## BaSnO3 in R-3m
r²SCAN results
average volume per atom: 15.4 Å3/atom
experiment: BaSnO3 (Pm-3m): volume = 13.87 Å³/atom (diffraction)

## GaCa₂Sr in Cmcm, orthorhombic
r²SCAN results
average volume per atom: 35.5 Å3/atom

## Th3AmO8 in R-3m
r²SCAN results
average volume per atom: 14.3 Å3/atom

## Zn₆Pd₅Rh in Cmmm, orthorhombic
r²SCAN results
average volume per atom: 13.8 Å3/atom

## Ru₂Sr₂Ge₂N in C2/m, monoclinic
r²SCAN results
average volume per atom: 20.1 Å3/atom

## Sb4(P2Se6)3 in P21/c
r2SCAN+rVV10 results
average volume per atom: 26.8 Å3/atom

## Ir₆Cr₅W in P2/m, monoclinic
r²SCAN results
average volume per atom: 13.9 Å3/atom

## Zn₂Ni₂La in I4/mmm, tetragonal
r²SCAN results
average volume per atom: 16.9 Å3/atom

## SnNb₂C in C2/m, monoclinic
r²SCAN results
average volume per atom: 16.1 Å3/atom

## CrPSe₄ in P1̄, triclinic
r2SCAN+rVV10 results
average volume per atom: 25.1 Å3/atom

## C₁₈H₁₅IO₂S in P2₁, monoclinic
r2SCAN+rVV10 results
average volume per atom: 10.5 Å3/atom

## TlPmSe₂O₈ in C2/m, monoclinic
r²SCAN results
average volume per atom: 18.8 Å3/atom

## La3NiGa5 in P-62m
r²SCAN results
average volume per atom: 22.2 Å3/atom

## AlIn₃Zn₄La₂ in P4̄m2, tetragonal
r²SCAN results
average volume per atom: 22.1 Å3/atom

## Nb₇LiO₁₂ in P2₁/c, monoclinic
r²SCAN results
average volume per atom: 12.6 Å3/atom

## Rb3Dy3HfSe8 in R-3m
r2SCAN+rVV10 results
average volume per atom: 30.9 Å3/atom

## La₈P₃Se₅ in R3̄m, rhombohedral
r2SCAN+rVV10 results
average volume per atom: 28.0 Å3/atom

## Zn₇Au₂Ag₂ in C2/m, monoclinic
r²SCAN results
average volume per atom: 15.2 Å3/atom

## GaMnB in Cmmm, orthorhombic
r²SCAN results
average volume per atom: 11.7 Å3/atom

## Cd₂AgK₃F₉ in P3̄m1, trigonal
r²SCAN results
average volume per atom: 16.7 Å3/atom

## FeTe₃O₇Br in P2₁/c, monoclinic
r2SCAN+U results
average volume per atom: 17.9 Å3/atom

## BaPd2F8 in C2/m
r²SCAN results
average volume per atom: 15.8 Å3/atom

## In₅Au₂Ti₄ in P2/m, monoclinic
r²SCAN results
average volume per atom: 19.6 Å3/atom

## C3H6BiN9O in P21/c
r2SCAN+rVV10 results
average volume per atom: 11.2 Å3/atom
experiment: volume = 11.71 Å³/atom (173 K, diffraction)